Simulation summary

r²SCAN predicts that Li<sub>2</sub>TlAsCl<sub>6</sub> in R-3 has a formation energy from the elements of -1.37 eV per atom.

PET-OMat-S (machine-learned potential) gives MoTi<sub>8</sub> in I4/mmm a formation energy from the elements of 0.04 eV per atom.

PBEsol gives Mg2SiO4 in P-3m1 (+2.4% uniaxial strain along [1-100]) a static ε<sub>r</sub> of 8.5. Experimentally, unstrained Mg2SiO4 (forsterite, orthorhombic, Pnma) has a static permittivity of 6.2.

r²SCAN predicts that MgBeSi<sub>2</sub>As<sub>4</sub> in I-4 (remark: without LO-TO splitting) has a maximum zone-center phonon frequency (no LO-TO splitting) of 476 cm^-1.

r²SCAN gives SrSc2O4 in Ama2 (+1% biaxial strain in the (010) plane, other dimensions held) a frequency of the lowest Γ-point optical mode (negative values denote imaginary frequencies) of -43.28 cm^-1, a ⟨ε<sub>∞</sub>⟩ of 3.234 and a long-wavelength index of refraction (isotropic average) of 1.798.

rVV10 gives W3S2Se4 in P3m1 a frequency of the lowest Γ-point optical mode (negative values denote imaginary frequencies) of 15.20 cm^-1.

r²SCAN gives Ba<sub>6</sub>NaCd<sub>2</sub>In<sub>3</sub> in Immm (under biaxial strain of +2% in the (010) plane, other dimensions fixed) a calculated energy gap of 0.00 eV.

r²SCAN predicts that Ba<sub>2</sub>NF in R-3m (under 6 GPa) has a frequency of the lowest Γ-point optical mode (negative values denote imaginary frequencies) of 73.22 cm^-1.

LDA predicts that GaAl<sub>3</sub>N<sub>3</sub>As in Pm has an atomic volume of 12.9 Å3/atom.

PET-OMat-S (machine-learned potential) gives HfTi2N2 in Immm (at 2.5 GPa) (remark: without LO-TO splitting) a maximum zone-center phonon frequency (no LO-TO splitting) of 596 cm^-1.

BEEF-vdW gives Ra<sub>2</sub>YAsO<sub>6</sub> in Fm-3m a Voigt–Reuss–Hill shear modulus of 81.22 GPa, a Hill-averaged Young's modulus of 201.2 GPa, a Poisson's ratio (Hill) of 0.239, an isotropic aggregate V<sub>P</sub> of 5.445 km s⁻¹ and a transverse acoustic velocity v<sub>T</sub> in polycrystalline form of 3.190 km s⁻¹.

PBEsol predicts that CaTl<sub>2</sub>I<sub>4</sub> in C2/m (remark: doubtful: the cell's symmetry or starting geometry may have kept it from a lower structure) has a ⟨ε<sub>∞</sub>⟩ of 4.971.

r²SCAN gives W3SiGe5 in C2 (remark: without LO-TO splitting) a maximum zone-center phonon frequency (no LO-TO splitting) of 354 cm^-1.

r2SCAN0 predicts that CdGeTeO6 in P312 has a calculated energy gap of 5.23 eV.

PBEsol predicts that Na2HgSnSeS3 in P1, no. 1 has a static ε<sub>r</sub> of 10.6.

PBEsol predicts that Sr<sub>2</sub>LiO<sub>2</sub>Br in R-3m has an atomic volume of 21.4 Å3/atom.

PET-OMat-S (machine-learned potential) gives Hg2STe in Pmn21 (at 1.5 GPa) (remark: without LO-TO splitting) a maximum zone-center phonon frequency (no LO-TO splitting) of 244 cm^-1.

r²SCAN predicts that BaCoIn<sub>3</sub> in Pm-3m has an atomic volume of 25.5 Å3/atom.

HSE06+D3(BJ) gives Ge<sub>4</sub>As<sub>3</sub>PSe<sub>4</sub> in P1 an atomic volume of 22.8 Å3/atom.

PBEsol gives RuNaF6 in R-3 ((0001) in-plane biaxial strain of -0.5%) (remark: doubtful: it relaxed to a cell whose proportions differ from the given one's by over 8%; without LO-TO splitting) a maximum zone-center phonon frequency (no LO-TO splitting) of 652 cm^-1.

HSE06 gives tetragonal SiS2 in I-42d a calculated min. direct gap of 4.301 eV.

r2SCAN+D3(BJ)-ATM predicts that Ba3SiSe3SO in Cm has a max. Γ phonon freq. (computed cell) of 888.1 cm^-1 and an energy relative to the composition-weighted average of Ba<sub>3</sub>SiS<sub>4</sub>O and Ba<sub>3</sub>SiSe<sub>4</sub>O in their R3m forms of -3.721 meV atom⁻¹.

r²SCAN gives Y<sub>2</sub>ZrInN in P4/mmm an electronic density of states near the Fermi level (within about 0.2 eV) of 0.589 states/eV per atom, a direction-averaged Drude plasma frequency of 3.766 eV, a free-carrier plasma energy in the ab plane of 3.885 eV, an unscreened plasma frequency along c of 3.515 eV, a direction-averaged ρλ of 15.98 10⁻¹⁶ Ω m² and a ρλ figure of merit for basal-plane transport of 14.73 10⁻¹⁶ Ω m².

rVV10 gives IBrCl<sub>2</sub> in Cm (remark: doubtful: the cell and its end members may not have kept one structure) an energy relative to the composition-weighted average of ICl and BrCl in their Cm forms of 1.690 meV atom⁻¹.

r²SCAN predicts that FrYO2 in P63/mmc has a static ε<sub>r</sub> of 18.3.

SevenNet-l3i5+D3(BJ) (machine-learned potential) gives CsIS<sub>3</sub> in R3m (remark: doubtful: it relaxed to a cell whose proportions differ from the given one's by over 8%) an atomic volume of 31.2 Å3/atom.

PBEsol gives ordered ZrTa<sub>2.5</sub>Nb<sub>0.5</sub>O<sub>6</sub> in P1 a bulk modulus of 146 GPa.

DD-RSH-CAM gives ordered LiGaSe<sub>0.5</sub>S<sub>0.5</sub>Te in P1 a calculated energy gap of 3.27 eV.

HSE06 gives tetragonal rutile VO<sub>2</sub> (under 4.5 GPa) (remark: without LO-TO splitting) a maximum zone-center phonon frequency (no LO-TO splitting) of 839 cm^-1. Experimentally, VO2 (low-temperature phase, P21/c) at ambient pressure has a highest zone-centre phonon of 710 cm⁻¹ (infrared-active, E perpendicular to a_m, infrared spectroscopy).

TPSS predicts that RbLiO in P4/nmm (remark: doubtful: it relaxed to a cell whose proportions differ from the given one's by over 8%) has an atomic volume of 20.2 Å3/atom. Experimentally, RbLiO (Pnma) has a volume of 17.11 Å³/atom (diffraction).

r²SCAN predicts that LaRu2GeP in I4mm (-1% biaxial strain in the (001) plane) has a cell parameter a of 4.136 Å, a unit cell dimension c of 10.39 Å, a theoretical density of 8.306 g/cm^3, a ⟨d<sub>NN</sub>⟩ of 2.522 Å, a minimum first-shell coordination distance d<sub>min</sub> of Ge of 2.442 Å and a longest Ge bond length in the first coordination shell of 2.863 Å.

SCAN predicts that YNiIn<sub>2</sub> in Cmcm (remark: doubtful: it includes the strain energy of another functional's geometry) has a formation energy from the elements of -0.60 eV per atom.